Calculated properties

formula & symmetry & case & theory & remark & result & lab value \\
\hline
C$_{6}$GeTh & P6$_{3}$mc, #186 & - & GGA-PBEsol & - & computed minimum direct band gap 1.59 eV & - \\
AlS$_{3}$Si & C2/m, #12 & temperature: 300 & r2SCAN+rVV10 & - & c-axis phonon thermal conductivity κ$_{ph}$ at T = 300 K (Boltzmann transport equation, r²SCAN meta-GGA) 4.38 W m-1 K-1 & - \\
GeSbSe & Pnna, #52 & temperature: 600, bands: hse06, doping: 19 & Boltzmann transport with scattering in proportion to the density of states (r2SCAN's bands fitted to HSE06's, with spin-orbit coupling) & - & thermoelectric power for 10¹⁹ electrons/cm³ at 600 K in the DOS scattering model -287 μV/K; thermoelectric power for 10¹⁹ holes/cm³ at 600 K in the DOS scattering model 352 μV/K & - \\
Mo$_{2}$NOs$_{2}$ & R$\bar{3}$m, #166 & - & Meep, on r2SCAN & - & WGP extinction ratio at 365 nm 45.8 dB; wire-grid transmission for the passed polarisation at 365 nm 63 % & - \\
AsCs$_{3}$Te$_{4}$ (120) & Pnma, #62 & - & r²SCAN & - & surface energy σ 0.18 J/m² & - \\
GeI2Br2 & F-43m & - & HSE & - & computed bandgap energy 1.88 eV & - \\
Ga$_{3}$N$_{5}$Sr$_{3}$ & P$\bar{1}$, #2 & - & HSE & - & formation enthalpy -0.62 eV/atom & - \\
FeNi9 & P4/m & - & r²SCAN & - & density 9.11 g/cm^3; energy relative to competing phases 13 meV atom⁻¹; atomization energy per atom 4.70 eV/atom; Fermi-level density of states 1.01 per eV per atom & - \\
NbTcSi & P-62m & spin-orbit: if heavy & r²SCAN & - & α²F-weighted log-average phonon energy from r2SCAN, including any correction for SOC 20.6 meV; London magnetic penetration depth of the defect-free crystal (r2SCAN plus any SOC correction) 98 nm; ξ$_{0}$ (clean limit, r2SCAN + any SOC correction) 11 nm; r2SCAN Fermi-surface spread of the superconducting gap Δ$_{k}$, including any spin-orbit correction 46 %; product λ⟨ω²⟩ of EPC constant and mean square phonon frequency in r2SCAN, with any SOC correction 516 meV² & - \\
AsCdSb & Pna2$_{1}$, #33 & - & r²SCAN & - & mean atomic volume 31.7 Å^3/atom & - \\
Hf$_{3}$Na$_{2}$O$_{8}$ & P2$_{1}$/m, #11 & - & r2SCAN0 & - & optical permittivity ε$_{opt}$ 2.69; frequency of the lowest Γ-point optical mode 49 cm^-1; maximum zone-center phonon frequency with LO-TO splitting 955 cm^-1 & - \\
As$_{2}$Hf$_{2}$Si$_{2}$Zn & P$\bar{4}$m2, #115 & - & GGA-PBEsol & - & formation enthalpy -0.64 eV/atom & - \\
Al$_{2}$As$_{2}$Ca & R$\bar{3}$m, #166 & - & HSE06+D3 & - & computed bandgap energy 0.65 eV & - \\
Ba$_{2}$CuO$_{6}$W & C2/m, #12 & - & r2SCAN+U & - & maximum local magnetic moment 0.69 μB; saturation magnetisation μ_0M_s 0.00 T; E(lowest non-FM order) − E(FM) -11 meV per magnetic atom & - \\
GeO$_{5}$Sr$_{3}$ & P4/ncc, #130 & temperature: 300 & r²SCAN & - & lattice contribution to the thermal conductivity at 300 K, maximized over direction (Boltzmann equation, r2SCAN functional) 2.46 W m-1 K-1; lattice contribution to the thermal conductivity at 300 K (directional average, single isotope per element, r2SCAN + BTE) 2.37 W m-1 K-1; four-phonon scattering rate of heat-carrying phonons normalized to their total rate at 300 K (Boltzmann equation, r2SCAN functional) 13.0 %; cutoff MFP giving half of the total lattice thermal conductivity at 300 K by the BTE with the r2SCAN meta-GGA 9.8 nm; κ$_{L}$ along a at 300 K (BTE, r2SCAN) 2.46 W m-1 K-1; b-axis lattice thermal conductivity at 300 K from the Boltzmann transport equation with r2SCAN 2.46 W m-1 K-1 & - \\
Mg$_{2}$Mo$_{3}$O$_{8}$ & P6$_{3}$mc, #186 & - & PBE0 & - & computed bandgap energy 3.81 eV & - \\
Ge2Sb2Te3 & R-3m & - & r2SCAN+rVV10 & - & formation enthalpy 0.00 eV/atom & - \\
As4S5 & P21/m & - & r2SCAN+rVV10 & - & mean atomic volume 25.2 Å^3/atom & volume 25.17 Å³/atom (diffraction) \\
alpha-B$_{2}$O$_{3}$ & P3$_{1}$21, #152 & - & perturbation theory (r2SCAN) & - & high-frequency dielectric constant used as input to AMSET 2.7 & - \\
BePd$_{2}$ & R$\bar{3}$m, #166 & - & r²SCAN & - & mean atomic volume 12.8 Å^3/atom & - \\
Li$_{3}$N$_{12}$Zr$_{8}$ & Cmmm, #65 & - & r²SCAN & - & formation enthalpy -1.62 eV/atom & - \\
Pb2TeS & Pmn21 & (010) surface & r²SCAN & - & surface energy σ 0.18 J/m² & - \\
ScNb & Pm-3m & - & r²SCAN & - & density 5.40 g/cm^3; energy relative to competing phases 278 meV atom⁻¹; Fermi-level density of states 0.95 per eV per atom & - \\
BaSnS & P4/nmm & - & r2SCAN+rVV10 & - & density 4.91 g/cm^3; energy relative to competing phases 351 meV atom⁻¹; atomization energy per atom 4.20 eV/atom; Fermi-level density of states 0.47 per eV per atom & - \\
GaS & P2/m & temperature: 300 & HSE & - & HSE06 BTE lattice thermal conductivity κ$_{L}$ in the best-conducting direction at 300 K 17.36 W m-1 K-1; κ$_{L}$,avg (300 K, isotopically pure, BTE, HSE06) 10.56 W m-1 K-1; τ$_{4ph}$⁻¹/τ$_{tot}$⁻¹ for heat-carrying phonons at T = 300 K (HSE06, Boltzmann equation) 7.2 %; cutoff MFP giving half of the total lattice thermal conductivity at 300 K by the BTE with the HSE06 hybrid functional 102.0 nm; κ$_{L}$ along a at 300 K (HSE06, BTE) 8.42 W m-1 K-1; HSE06 phonon thermal conductivity in the b direction at 300 K from Boltzmann transport theory 17.36 W m-1 K-1 & GaS (P63/mmc): thermal conductivity 10 W/(m K) (single crystal, in the basal plane, 295 K, steady-state heat flow) \\
Ca$_{3}$Mo$_{2}$O$_{7}$ & Cc, #9 & - & r2SCAN+U, Reuss's bound at 300 K & - & Reuss bound on the bulk modulus at T = 300 K calculated with r²SCAN+U 148.9 GPa & - \\
NOY$_{2}$ & I4$_{1}$/amd, #141 & - & r²SCAN & - & photon-energy span of the optically clear window above the lowest-lying plasmon mode 1.00 eV; photon-energy span of the hyperbolic band 0.00 eV; chroma √(a*² + b*²) 65; color coordinate L* 92; CIE a* -14; b* color value (+ yellow, − blue) 64 & - \\
ordered Hg$_{0.5}$Zn$_{0.5}$Se & I$\bar{4}$2d, #122 & - & r2SCAN+rVV10 & - & mean atomic volume 25.4 Å^3/atom & - \\
MoS$_{2}$ & P6$_{3}$/mmc, #194 & carriers: holes & a thermal average over PBEsol's bands (fitted to HSE06's) & - & hole conductivity effective mass (HSE06 bands) 0.633 m_0 & - \\
GaLaN$_{2}$ & P2$_{1}$/c, #14 & - & G0W0 with the Wannier-Mott model (from r2SCAN) & with the binding by the Wannier-Mott model & computed optical bandgap at the G0W0/BSE level 3.75 eV & - \\
Ta3W4GeSi13 & I4mm & gap: HSE06, wavelength: 365, period: 100, width: 27, height: 150 & r2SCAN+rVV10, with independent particles & - & film RI at 365 nm 3.99; 365 nm k value of the film 2.49 & - \\
Ge$_{5}$Li$_{13}$Mg$_{3}$Pd$_{5}$Te$_{3}$ & R3m, #160 & - & r2SCAN+rVV10, for the best-conducting or the mean polarisation & - & lowest plasmon energy (best-conducting or mean polarization) 2.12 eV & - \\